Computed values

Q: What does HSE give for the $\mathrm{Sb_{Te}}$ defect in Cd$_{2}$Hg$_{2}$Se$_{3}$Te [R3m] (1 in 4)?
A: The calculated HOMO-LUMO gap is 0.000 eV.

Q: What does rev-vdW-DF2 give for the $\mathrm{I_{Te}}$ defect (site 2 of 3) in SbTe [P$\bar{3}$m1] (1 in 24)?
A: The calculated HOMO-LUMO gap is 0.000 eV.

Task: estimate the HSE result for Ge substituting for In (site 2 of 6) in In6NP3As2 [Pm] (1 in 12).
Answer: calculated HOMO-LUMO gap 0.000 eV

Task: estimate the HISS result for a freestanding sheet of PdCo$_{2}$Ta$_{4}$Se$_{12}$ (remark: doubtful: the moment doesn't fit the electron count, so bands are partly filled on this k-mesh).
Answer: calculated HOMO-LUMO gap 0.000 eV and maximum local spin moment 0.185 μ_B

Task: estimate the SCAN+rVV10 result for the $\mathrm{V_{Nb}}^{×}$ defect in K$_{3}$Nb$_{2}$BiO$_{9}$ [P$\bar{3}$m1] (30-atom cell).
Answer: calculated HOMO-LUMO gap 0.272 eV

Q: What does r²SCAN give for the $\mathrm{V_{P}}^{×}$ defect in NaGeP [R3m] (48-atom cell)?
A: The calculated HOMO-LUMO gap is 0.000 eV.

Q: What does RS-DDH give for the $\mathrm{Au_{Y}}$ defect (site 4 of 4) in Ba$_{3}$Y$_{4}$O$_{9}$ [R3] (6.25% Au)?
A: The calculated HOMO-LUMO gap is 3.172 eV, the net magnetic moment of the simulation cell (spin only) is 2 μ_B and the maximum local spin moment is 0.922 μ_B.

Q: What does RS-DDH give for a neutral O vacancy (site 1 of 2) in Sr3MoO6 [R-3] (40-atom cell)?
A: The calculated HOMO-LUMO gap is 2.356 eV, the net magnetic moment of the simulation cell (spin only) is 2 μ_B and the maximum local spin moment is 0.585 μ_B.

Q: What does r2SCAN+D3(BJ)-ATM give for the $\mathrm{Cl_{O}}$ defect (site 3 of 4) in AsNbO$_{4}$ [Pc] (1 in 16)?
A: The calculated HOMO-LUMO gap is 0.632 eV.

Task: estimate the r2SCAN+D3(BJ) result for the $\mathrm{V_{Bi}}^{×}$ defect (site 2 of 3) in Ba$_{5}$Bi$_{3}$O [Fmmm] (36-atom cell) (remark: doubtful: a missing or small moment may come from starting with too little spin, or none).
Answer: calculated HOMO-LUMO gap 0.000 eV

Q: What does GGA-PBEsol give for the $\mathrm{V_{Ge}}^{×}$ defect (site 2 of 7) in Ge$_{7}$Si [Pm] (32-atom cell)?
A: The calculated HOMO-LUMO gap is 0.000 eV.

Q: What does DD-PBE0 give for the $\mathrm{Cs_{Ba}}$ defect (site 1 of 3) in hexagonal perovskite Ba$_{5}$Ta$_{4}$O$_{15}$ (1 in 5)?
A: The calculated HOMO-LUMO gap is 0.000 eV, the net magnetic moment of the simulation cell (spin only) is 1 μ_B and the maximum local spin moment is 0.147 μ_B.

Task: estimate the GGA-PBEsol result for the $\mathrm{Ge_{Cd}}^{×}$ defect in Cu$_{2}$CdGeSe$_{4}$ [Pc] (32-atom cell).
Answer: calculated HOMO-LUMO gap 0.203 eV

When RbUO3 (Pm-3m) is measured, the ordered moment is 0.2 μB (for U, roughly, at a low temperature, by neutron diffraction, on a powder).
Q: What does HSE give for RbUO$_{3}$ [Pm$\bar{3}$m]?
A: The calculated HOMO-LUMO gap is 3.400 eV and the maximum local spin moment is 0.879 μ_B.

Task: estimate the GGA-PBEsol result for the $\mathrm{Ag_{Cd}}$ defect in CdSnAsSb [Cc] (1 in 8).
Answer: calculated HOMO-LUMO gap 0.000 eV

Task: estimate the r²SCAN result for a freestanding sheet of CuF$_{3}$ (remark: doubtful: two programs disagree under PBEsol).
Answer: calculated HOMO-LUMO gap 1.765 eV

Task: estimate the HSE result for the $\mathrm{Te_{As}}$ defect (site 1 of 5) in In$_{7}$AlAs$_{5}$Sb$_{3}$ [Pm] (1 in 10).
Answer: calculated HOMO-LUMO gap 0.000 eV

Task: estimate the DD-RSH-CAM result for the $\mathrm{Hg_{Al}}$ defect in cubic double perovskite Sr$_{2}$AlNbO$_{6}$ (1 in 4).
Answer: calculated HOMO-LUMO gap 0.000 eV

Task: estimate the GGA-PBEsol result for the $\mathrm{Te_{As}}$ defect (site 2 of 2) in Ga$_{2}$AsSb [P1] (1 in 8).
Answer: calculated HOMO-LUMO gap 0.000 eV

Q: What does LDA give for the $\mathrm{V_{S}}^{×}$ defect in Pb$_{4}$SSe$_{2}$Te [P$\bar{1}$] (32-atom cell)?
A: The calculated HOMO-LUMO gap is 0.071 eV.

Q: What does LDA give for the $\mathrm{N_{O}}$ defect (next to 1 Si) in HfTi$_{2}$SiO$_{8}$ [P2] (1 in 16)?
A: The calculated HOMO-LUMO gap is 0.760 eV.

Q: What does HSE give for the $\mathrm{Te_{Sn}}$ defect in chalcopyrite CdSnAs$_{2}$ (1 in 8)?
A: The calculated HOMO-LUMO gap is 0.000 eV.

Task: estimate the r2SCAN+rVV10 result for Pb incorporated on the Ge sublattice in stannite ZnCu$_2$GeS$_4$ (1 in 4).
Answer: calculated HOMO-LUMO gap 0.046 eV

Q: What does HSE give for a neutral Al-on-Sb antisite in In3AlAs3Sb [Pmm2] (32-atom cell) (remark: doubtful: the moment doesn't fit the electron count, so bands are partly filled on this k-mesh)?
A: The calculated HOMO-LUMO gap is 0.000 eV, the net magnetic moment of the simulation cell (spin only) is 1 μ_B and the maximum local spin moment is 0.169 μ_B.